DFT results

crystal	symmetry	system	method	remark	result	experimental value
MnSe	I-4m2	-1% biaxial strain in the (110) plane	MACE-MPA-0 (machine-learned potential)	doubtful	strain energy per atom 0.700 meV/atom; ⟨σ_∥⟩ (tension positive) -0.416 GPa	-
TaNbO₅	Pm, monoclinic	biaxial ε_∥ = +1%, (001) plane	GGA-PBEsol	-	maximum first-shell O–neighbour separation r_max 2.150 Å; out-of-plane strain normal to (001) -0.633 %	-
Hf₂Pt₃Se₁₀	P-3m1, trigonal	-	GGA-PBE	doubtful: it includes the strain energy of another functional's geometry	formation energy from the elements -0.8 eV/atom	-
AsCl₅	P2₁/c, monoclinic	-	PBE+D3(BJ)	-	bulk modulus 6 GPa	-
CsKMgSe₂	P-4m2, tetragonal	-	PET-OMAD-S (machine-learned potential)	-	isotropic shear modulus μ (Hill approximation) 9.91 GPa; isotropic Young's modulus in the Voigt–Reuss–Hill (VRH) scheme 26.44 GPa; elastic constant C11 37.83 GPa; elastic constant C12 21.68 GPa; elastic constant C13 17.97 GPa; elastic constant C33 48.28 GPa	-
HfSi3C2Ge2	Cm	-	DFT-LDA	-	D(E) averaged from about 0.2 eV below to about 0.2 eV above E_F 0.128 states/eV per atom	-
PtPdNi₂Si₄	Pm, monoclinic	-	optB86b-vdW	-	Fermi-level density of states 0.378 states/eV per atom	-
Cr₂Te₃	P-31c, trigonal	-	DFT-LDA	-	D(E) averaged from about 0.4 eV below to about 0.4 eV above E_F 0.512 states/eV per atom; near-E_F spin polarization 41.67 %; largest on-site spin moment 2.800 μ_B	ordered moment 2.6 μB (trigonal, Cr-deficient NiAs-type, for Cr, neutron diffraction)
ScAlN₂	I-42d, tetragonal	-	r²SCAN	-	atomic volume 12 Å3/atom	-
B2 SiRu	-	biaxial ε_∥ = +0.8%, (001) plane	PET-OMat-S (machine-learned potential)	-	atomic volume 13 Å3/atom	-
WMo₃S₈	P-6m2, hexagonal	-	DFT-LDA	-	m_e* 0.58 m_e	-
Sr2HfSnO6	I4/m	-1.5% biaxial strain in the (001) plane	HSE06@PBE	-	calculated band gap 6.2 eV	-
Zn5C2Te	P-62m	-3% biaxial strain in the (0001) plane, other dimensions held	GGA-PBE	doubtful: the gap is so narrow that the bands may be crossed or inverted	calculated band gap 0.1 eV	-
LaAuCdCu	F-43m, cubic	-	GGA-PBEsol	-	atomic volume 21 Å3/atom	-
ScInN₂	P4/mmm, tetragonal	-	r²SCAN	-	atomic volume 12 Å3/atom	-
HfTi₂VO₈	Pm, monoclinic	uniaxial [100] strain of +0.8%	PET-OMat-S+D3(BJ) (machine-learned potential)	-	strain energy per atom 0.340 meV/atom; uniaxial stress (tension positive) 1.217 GPa	-
K₂TaNbO₆	P-31c, trigonal	-	HSE06@PBE	-	calculated band gap 5.8 eV	KTa0.5Nb0.5O3 (alloy): band gap 3.6 eV
NbO₂	I4₁/amd, tetragonal	-	GGA-PBEsol	-	atomic volume 12 Å3/atom	NbO2 (I41/a): volume 11.68 Å³/atom (diffraction)
Pb2TiSnO6	P4/mmm	-	GGA-PBEsol	-	m_h* (harmonic average over directions) 0.462 m_e	-
α-Ge	-	-	PET-MAD-S 1.6 (machine-learned potential)	-	atomic volume 23 Å3/atom	volume 22.63 Å³/atom (diffraction)
TiCoIrAl	Pmmm, orthorhombic	biaxial ε_∥ = -2%, (010) plane	GGA-PBE	-	atomic volume 13 Å3/atom	-
LaAuTi₂O₆	P4/mmm, tetragonal	-	GGA-PBE	-	crystal density 7.280 g/cc; avg. NN distance r_NN 2.107 Å; unit-cell edge length a 3.889 Å; cell length c 7.956 Å; ⟨d_NN⟩ (Au site, 12-fold coordination) 2.865 Å	-
Ta₂WMo₃	Amm2, orthorhombic	+4.5% shear deformation between [001] and [100]	GGA-PBE	-	D(E) averaged from about 0.2 eV below to about 0.2 eV above E_F 0.518 states/eV per atom; strain energy per atom 11.51 meV/atom; shear stress σ_s 4.963 GPa	-
CsKNO₈I	I-4m2, tetragonal	-	GGA-PBE	doubtful: the average over energy may be far from the value at the Fermi level itself, and can even change the other way	D(E) averaged from about 0.4 eV below to about 0.4 eV above E_F 0.638 states/eV per atom	-